Calculated properties

| formula | space group | system | theory | result | measured |
|---|---|---|---|---|---|
| wurtzite SiGe | - | antimony on the germanium site (Sb_Ge), 1 in 18 | PBE | lattice parameter a 3.978 Å; c 6.530 Å; mean distance between the dopant and its 4 nearest neighbours 2.604 Å; lattice volume change on a per-atom basis 1.384 % | - |
| Na3WN3 | Cc, No. 9 | calcium on the sodium site (Ca_Na) (site 4 of 6), 1 in 12 | PBE | lattice parameter a 14.30 Å; lattice constant b 10.90 Å; c 6.460 Å; mean distance between the dopant and its 4 nearest neighbours 2.419 Å; lattice volume change on a per-atom basis 2.059 % | - |
| P2-sodium cobalt oxide | P63/mmc, No. 194 | manganese on the cobalt site (Mn_Co), 1 in 8 | PBE | lattice parameter a 2.932 Å; c 10.51 Å; mean distance between the dopant and its 6 nearest neighbours 1.961 Å; lattice volume change on a per-atom basis 0.842 % | - |
| Mg2VBr6 | P-31m, No. 162 | selenium on the bromine site (Se_Br), 16.7% Se | r2SCAN | lattice parameter a 6.599 Å; c 5.922 Å; mean distance between the dopant and its 3 nearest neighbours 2.551 Å; lattice volume change on a per-atom basis -1.874 % | - |
| HgZnTe2 | P3m1, No. 156 | arsenic on the tellurium site (As_Te) (next to 1 Hg and 3 Zn), 1 in 18 | PBEsol | lattice parameter a 4.392 Å; c 7.328 Å; mean distance between the dopant and its 4 nearest neighbours 2.457 Å; lattice volume change on a per-atom basis -1.938 % | - |
| Ti2NbN3 | I4/mmm | - | r2SCAN | lattice parameter a 3.047 Å; c 12.89 Å; crystallographic density D_x 6.401 g/cm3; mean distance to the closest neighbouring atom 2.110 Å; shortest nearest-neighbor distance 2.087 Å | - |
| CdMgTe2 | P3m1, No. 156 | - | PBEsol | lattice parameter a 4.573 Å; c 7.460 Å | - |
| Ni3Al2 | P4/mmm, No. 123 | copper on the nickel site (Cu_Ni) (next to 4 Al and 10 Ni), 1 in 24 | PBEsol | lattice parameter a 2.873 Å; c 13.89 Å; mean distance between the dopant and its 14 nearest neighbours 2.608 Å; lattice volume change on a per-atom basis 0.274 % | - |
| BaNbMnAs2 | I-4m2, No. 119 | - | PBEsol | lattice parameter a 3.981 Å; c 13.72 Å; crystallographic density D_x 6.642 g/cm3; mean distance to the closest neighbouring atom 2.711 Å; shortest nearest-neighbor distance 2.548 Å | - |
| 3C-barium ruthenate | - | rubidium on the barium site (Rb_Ba), 1 in 7 | PBEsol | lattice parameter a 3.966 Å; mean distance between the dopant and its 12 nearest neighbours 2.859 Å; lattice volume change on a per-atom basis -0.670 % | - |
| MoFeB | P-62m, No. 189 | - | PBEsol | lattice parameter a 5.876 Å; c 3.062 Å; crystallographic density D_x 8.848 g/cm3; mean distance to the closest neighbouring atom 2.221 Å; mean separation ⟨d⟩ between iron and its 12 closest neighbors 2.435 Å | - |
| Ti2ReB2 | P4/mbm, No. 127 | lead on the rhenium site (Pb_Re), 1 in 6 | PBEsol | lattice parameter a 5.923 Å; c 3.195 Å; mean distance between the dopant and its 12 nearest neighbours 2.700 Å; lattice volume change on a per-atom basis 2.548 % | - |
| hafnium titanate | Pmc21, No. 26 | - | PBEsol | lattice parameter a 3.856 Å; lattice constant b 9.310 Å; c 6.140 Å; crystallographic density D_x 4.374 g/cm3; mean distance to the closest neighbouring atom 1.893 Å; shortest nearest-neighbor distance 1.786 Å | HfTiO4 (Pbcn): density = 7.21 g/cm³ |
| Ga4AlAs2Sb3 | R3m, No. 160 | - | PBE | lattice parameter a 4.275 Å; c 52.26 Å | - |
| RhPt | R-3m | - | PBE | lattice parameter a 2.764 Å; c 13.45 Å; crystallographic density D_x 16.68 g/cm3; mean distance to the closest neighbouring atom 2.752 Å; shortest nearest-neighbor distance 2.752 Å | - |
| MgZnO2 | Cm, No. 8 | copper on the zinc site (Cu_Zn) (site 3 of 3), 11.1% Cu | r2SCAN | lattice parameter a 10.68 Å; lattice constant b 3.213 Å; c 9.141 Å; mean distance between the dopant and its 4 nearest neighbours 1.986 Å; lattice volume change on a per-atom basis -0.094 % | - |
| InGa2Al3N6 | P1, No. 1 | - | r2SCAN | lattice parameter a 3.191 Å; lattice constant b 5.193 Å; c 8.498 Å; crystallographic density D_x 5.034 g/cm3; mean distance to the closest neighbouring atom 1.913 Å; mean separation ⟨d⟩ between indium and its 4 closest neighbors 2.118 Å | - |
| rock-salt HfC | Fm-3m | - | PBE | lattice parameter a 4.651 Å; crystallographic density D_x 12.57 g/cm3; mean distance to the closest neighbouring atom 2.326 Å; shortest nearest-neighbor distance 2.326 Å | a = 4.641 Å, density = 12.3 g/cm³ (cubic, 293 K) |
| CaHfAs2 | R-3m, No. 166 | tungsten on the hafnium site (W_Hf), under -0.5% of biaxial strain in the (0001) plane ({111} on the underlying cubic axes), 1 in 7 | PBEsol | lattice parameter a 3.868 Å; c 20.14 Å; mean distance between the dopant and its 6 nearest neighbours 2.618 Å; lattice volume change on a per-atom basis -0.564 % | - |
| MnFeCo3Ni3 | P4mm, No. 99 | palladium on the nickel site (Pd_Ni) (next to 4 Co, 4 Fe and 4 Ni), 8.33% Pd | r2SCAN | lattice parameter a 3.550 Å; c 7.194 Å; mean distance between the dopant and its 12 nearest neighbours 2.561 Å; lattice volume change on a per-atom basis 1.528 % | - |
| YSc2InN4 | Pmmm, No. 47 | - | PBEsol | lattice parameter a 3.272 Å; lattice constant b 4.668 Å; c 6.460 Å | - |
| BiSbSeTe2 | C2/m, No. 12 | - | r2SCAN+D3(BJ) | lattice parameter a 20.58 Å; lattice constant b 4.248 Å; c 7.372 Å; crystallographic density D_x 6.902 g/cm3; mean distance to the closest neighbouring atom 2.975 Å; β (conventional cell) 96.88 degrees | - |
| C49 titanium disilicide | Cmcm, No. 63 | - | PBE | lattice parameter a 3.546 Å; lattice constant b 13.56 Å; c 3.578 Å; crystallographic density D_x 4.017 g/cm3; mean distance to the closest neighbouring atom 2.503 Å; shortest nearest-neighbor distance 2.403 Å | density = 3.9 g/cm³ (C49); TiSi2 (Cmcm): a = 3.55, b = 13.49, c = 3.55 Å (film, X-ray diffraction, on the paper's own axes) |
| Ag5CuSn2 | Pmm2, No. 25 | germanium on the tin site (Ge_Sn) (site 1 of 2), 12.5% Ge | PBEsol | lattice parameter a 4.665 Å; lattice constant b 5.838 Å; c 5.091 Å; mean distance between the dopant and its 12 nearest neighbours 2.880 Å; lattice volume change on a per-atom basis -0.895 % | - |
| cubic lithium bismuthide | - | lead on the lithium site (Pb_Li) (next to 4 Bi and 4 Li), 1 in 24 | PBEsol | lattice parameter a 6.784 Å; mean distance between the dopant and its 8 nearest neighbours 3.130 Å; lattice volume change on a per-atom basis 6.066 % | - |
| metallic lead | - | thin film exposing the (0001) face, about 12 Å thick | PBE | lattice parameter a 3.539 Å; mean distance to the closest neighbouring atom 3.442 Å; out-of-plane distance between the outermost atoms 8.705 Å | - |
| HfZr2Se6 | P-1, No. 2 | tantalum on the hafnium site (Ta_Hf), 1 in 4 | PBE+D3(BJ) | lattice parameter a 3.704 Å; lattice constant b 6.056 Å; c 9.775 Å; mean distance between the dopant and its 6 nearest neighbours 2.604 Å; lattice volume change on a per-atom basis -1.649 % | - |
| Ta2W2GeSi7 | Cm, No. 8 | arsenic on the silicon site (As_Si) (site 5 of 7), 3.57% As | r2SCAN | lattice parameter a 7.996 Å; lattice constant b 4.622 Å; c 9.217 Å; mean distance between the dopant and its 10 nearest neighbours 2.692 Å; lattice volume change on a per-atom basis 0.457 % | - |
| Sn2Si3C4Ge | P3m1, No. 156 | - | PBE | lattice parameter a 3.440 Å; c 14.44 Å | - |
| CrReO4 | P-43m, No. 215 | - | PBEsol | lattice parameter a 4.319 Å | - |
| AgAl3 | P2/c, No. 13 | - | PBE | lattice parameter a 5.026 Å; lattice constant b 5.740 Å; c 4.998 Å; crystallographic density D_x 4.649 g/cm3; mean distance to the closest neighbouring atom 2.836 Å; β (conventional cell) 110.7 degrees | - |
| Cd5STe4 | Cm, No. 8 | bismuth on the tellurium site (Bi_Te) (site 1 of 4), 1 in 12 | r2SCAN | lattice parameter a 7.850 Å; lattice constant b 4.537 Å; c 18.89 Å; mean distance between the dopant and its 4 nearest neighbours 2.844 Å; lattice volume change on a per-atom basis 0.443 % | - |